{"formula": "L12 Ni3Co", "sg": "No. 221", "case": "+2.4% biaxial strain parallel to (001), zero out-of-plane strain", "xc": "r²SCAN", "remark": "doubtful: the cells may be in different spin or electronic states, so their differences needn't come from the stated change; without LO-TO splitting", "maximum zone-center phonon frequency (no LO-TO splitting) [cm-1]": 276}
{"formula": "Al1 Zr2", "sg": "No. 140", "case": "ε_[100] = +4.5%, uniaxial", "xc": "PBEsol", "lowest zone-center optical phonon frequency (negative if imaginary) [cm-1]": 64.67}
{"formula": "Au3 Mn1 Nb3 Ti3 Zr2", "sg": "No. 35", "xc": "PET-OMat-S (machine-learned potential)", "E_f [eV per atom]": -0.2}
{"formula": "Al3 Cu1", "sg": "No. 129", "xc": "PBEsol", "theoretical bandgap [eV]": 0.0}
{"formula": "Au2 H1 P1 S4", "sg": "No. 1", "case": "under biaxial strain of +1% in the (001) plane", "xc": "r²SCAN", "remark": "without LO-TO splitting", "maximum zone-center phonon frequency (no LO-TO splitting) [cm-1]": 2608}
{"formula": "Ca2 Hg1 S4 Zn1", "sg": "No. 160", "xc": "DD-r²SCANH", "theoretical lowest direct bandgap [eV]": 2.543}
{"formula": "NaBiSn2O6", "sg": "Imm2", "xc": "PBEsol", "hole eff. mass (directional harmonic avg.) [m_0]": 2.139}
{"formula": "In5AlP4As2", "sg": "P3m1", "xc": "r²SCAN", "remark": "doubtful", "electron effective mass [m_0]": 0.23}
{"formula": "germanium diselenide", "sg": "No. 122", "case": "under biaxial strain of +1.5% in the (110) plane", "xc": "r²SCAN", "a-axis lattice constant [Å]": 5.960, "length of lattice vector c [Å]": 9.673, "D_calc [g/cm3]": 4.458, "average nearest-neighbour interatomic distance [Å]": 2.374, "smallest first-neighbour distance of germanium [Å]": 2.374, "first-shell Ge bond distance (max.) [Å]": 2.377, "measured": "unstrained GeSe2 (I-42d): a = 5.731, c = 9.691 Å (powder X-ray diffraction); unstrained GeSe2 (orthorhombic): density 4.345 g/cm³"}
{"formula": "Cd1 Se3 Zn2", "sg": "No. 9", "xc": "HSE06", "theoretical bandgap [eV]": 2.0}
{"formula": "Mg4 S1 Te3", "sg": "No. 215", "xc": "vdW-DF3-opt2", "bulk modulus B0 [GPa]": 40}
{"formula": "Ti2CoIn", "sg": "F-43m", "xc": "r²SCAN", "remark": "doubtful", "E_f [eV per atom]": -0.1}
{"formula": "Mo1 Pt1 S2 Te2", "sg": "No. 156", "xc": "LDA", "density of states N(E) averaged over approximately EF ± 0.2 eV [states/eV per atom]": 0.902, "spin polarization around the Fermi energy [%]": 7.72, "largest local magnetic moment (spin contribution) [μB]": 0.395}
{"formula": "Nb6Pt3CuNi2", "sg": "C2/m", "xc": "PET-OMat-S (machine-learned potential)", "E_f [eV per atom]": -0.4}
{"formula": "nitratine (sodium nitrate)", "xc": "MACE-MPA-0+D3(BJ) (machine-learned potential)", "E_f [eV per atom]": -1.2, "measured": "formation enthalpy -467.85 kJ/mol, or -0.96979 eV/atom (298 K)"}
{"formula": "C4 Ge1 Hf2 Ti1", "sg": "No. 156", "xc": "PBEsol", "remark": "without LO-TO splitting", "maximum zone-center phonon frequency (no LO-TO splitting) [cm-1]": 745}